Y₂ScAg₃ (P4/mmm); PET-OMAD-S (machine-learned potential); volume 21.7 Å³/atom
KLi₂Sb (Pmmn); DFT-PBEsol; volume 26.8 Å³/atom
In3Al2As3Sb2 (R3m), -1.5% biaxial strain in the (10-10) plane; MACE-MPA-0 (machine-learned potential); volume 29.1 Å³/atom
Y₂S₂Se (Immm), [010], [100] shear strain component = +2.25%; GW (G0W0 from PBEsol); calculated band-gap energy 2.94 eV
LaSbAs₂O₈ (I-4); DFT (r2SCAN); directionally averaged hole effective mass (harmonic mean) 1.022 m₀; max. Γ phonon freq. (computed cell) 811.9 cm-1
ordered Mg₀.₄Cd₀.₂Zn₀.₄S (R3m); PET-OMat-S (machine-learned potential); volume 22.5 Å³/atom
ZrIr₂Ga (I4/mmm); DFT-PBEsol; bulk modulus B 230 GPa
AuCuIn₂Se₄ (I-4); DFT-PBEsol; calculated band-gap energy 0.00 eV
anti-K2NiF4-type Ca₄Bi₂O, [100], [001] shear strain component = +3%; DFT (r2SCAN); average nearest-neighbor distance 2.711 Å; minimum distance from Bi to its nearest neighbors 3.246 Å; maximum distance from Bi to its first-shell neighbors 3.376 Å
chalcopyrite MgSiN₂, +3% [110] uniaxial strain; hybrid DFT (HSE06); calculated E_g (direct) 4.975 eV [measured: MgSiN2 (Pna21): smallest direct gap = 6.35 eV (film, optical transmittance)]
Ag₆InSn (Fm-3m); DFT (r2SCAN); volume 18.6 Å³/atom
ZrNbAl₆ (Cmmm); MACE-MPA-0 (machine-learned potential); bulk modulus B 132 GPa
CsScTe₂ (R-3m); GW (G0W0 from r²SCAN); calculated band-gap energy 2.14 eV
ordered Na₂InP₀.₅Sb₀.₅ (Amm2), with the lattice vectors of Na₄Ag₂PSb; hybrid DFT (HSE06); calculated band-gap energy 0.00 eV
Cu₂AuBiSe₄ (I-42m); DFT (r2SCAN); volume 24.8 Å³/atom
SrSiO₃ (Pm-3m); MACE-MPA-0 (machine-learned potential); minimum optical phonon frequency ω_min at the Γ point (imaginary modes negative) 241.2 cm-1
Mn₄Rh₄BiSb₃ (P-43m); AM05; average DOS within approximately ±0.4 eV of the Fermi level 0.653 states/eV per atom; near-E_F spin polarization 14.00 %; highest spin moment of any atom 3.491 μ_B
HgZn3SeTe2S (Pm); RS-DDH; calculated band-gap energy 1.01 eV
3R-MoS₂ (R3m); r²SCAN+D3(BJ) (remark: doubtful: two programs disagree under rev-vdW-DF2); κ_L,c(300 K) 3.743 W/m-K [measured: MoS2 (phase not stated): thermal conductivity = 4.75 W/(m K) (along c, 298 K, bulk, approximate value)]
ordered In₂Se₂.₅S₀.₅ (Cm), -2.4% [010] uniaxial strain; r²SCAN+D3(BJ) (remark: without LO-TO splitting); maximum zone-center phonon frequency (no LO-TO splitting) 296 cm-1
Ti₄PtZn (Cmmm); BLYP; formation enthalpy -0.46 eV per atom
FePt2Ni (P4/mmm), +0.5% biaxial strain in the (001) plane; HSE03; magnetic moment 1.42 μB/atom
Sc2YAl2N5 (R3m); r²SCAN+D3(BJ); static relative permittivity 40.4
Pd5Pt3Si4 (I-42m); TM; calculated band-gap energy 0.00 eV
ZnIn2 (I4/mcm); DFT (LDA); average DOS within approximately ±0.2 eV of the Fermi level 0.360 states/eV per atom
CaZrSb₂ (R3m); MACE-MPA-0 (machine-learned potential); elastic stiffness c44 36.01 GPa; Hill-averaged Poisson ratio 0.266; longitudinal sound velocity v_l (polycrystalline) 4.023 km/s; isotropic aggregate V_S 2.270 km/s; θ_D from elastic constants 245.3 K
Pd₄S (P-42₁c), +1.2% [100] uniaxial strain; PET-OMat-S (machine-learned potential); minimum optical phonon frequency ω_min at the Γ point (imaginary modes negative) 44.76 cm-1
Si₄C₃Ge (Pmm2), (001) in-plane biaxial strain of +2%, no out-of-plane cell relaxation; hybrid DFT (HSE06) (remark: without LO-TO splitting); maximum zone-center phonon frequency (no LO-TO splitting) 764 cm-1
Ba₃Sc₄O₉ (R-3); GAM; formation enthalpy -2.82 eV per atom
Ta₂VSi₂ (P4/mbm); PBEsol+DMFT; calculated band-gap energy 0.00 eV
Hf₃AlN₂ (Immm); r²SCAN+SOC (remark: doubtful: it includes the strain energy of another functional's geometry); formation enthalpy -0.93 eV per atom
ordered SnS₀.₅Se₁.₅ (Pm); rVV10 (remark: without LO-TO splitting); maximum zone-center phonon frequency (no LO-TO splitting) 267 cm-1